Task: estimate the rVV10 result for a nanosheet of manganese niobium sulfide MnNb₂S₆ [#12] (number of layers: 1) (remark: not the ground state).
Answer: cleavage energy 0.43 J/m2

Task: estimate the r2SCAN+rVV10 result for a nanosheet of Cl1 Rh1 Te1 [#12] (3-layer-thick film).
Answer: mean electron mass 0.62 m_e

Task: estimate the r²SCAN result for Ag replacing In in Hf-Fe-In compound Hf₆FeIn₂ [#189] (1 of 6 replaced).
Answer: lattice constant a 8.008 Å, lattice constant c 3.325 Å, mean distance from the doped site to its 11 nearest neighbours 3.068 Å and change in volume per atom -0.632 %

Q: What does GGA-PBEsol give for a slab cut parallel to the (001) plane of Mo-Ni compound MoNi₂ (thickness ≈ 8 Å, indexed as {0001} in the underlying hexagonal cell)?
A: The work function is 5.05 eV.

Q: What does PBEsol+D3(BJ) give for a nanosheet of S4 Sn1 Te1 [#10] (number of layers: 1)?
A: The electron affinity is 5.15 eV.

Task: estimate the GGA-PBEsol result for the (110) surface plane of scandium niobate (ScNbO₄) [#12] (d_slab = 7.4 Å).
Answer: theoretical smallest direct gap 3.789 eV
As measured, ScNbO4 (P2/c) has an optical gap of 4.8 eV (from a fit with excitons, not a Tauc plot, at room temperature, by diffuse reflectance, on a powder).

Q: What does r2SCAN+D3(BJ)-ATM give for Au2 Ba1 Se4 Si1 [#23]?
A: The theoretical widest gap near the Fermi level is 1.018 eV and the theoretical gap between filled and empty levels is 1.018 eV.

Q: What does r2SCAN+D3(BJ)-ATM give for Cu replacing Ir in Ca-Ir-Al compound CaIr₂Al₉ [#191] (16.7% Cu substitution)?
A: The density of states within about 0.4 eV of the Fermi level is 0.236 states/eV per atom.